{"compound": "MgTe", "space_group": "F-43m", "method": "PET-OMat-S (machine-learned potential)", "cell volume per atom [Å³/atom]": 34.5, "measured": "MgTe (P63mc): volume = 32.42 Å³/atom (diffraction)"}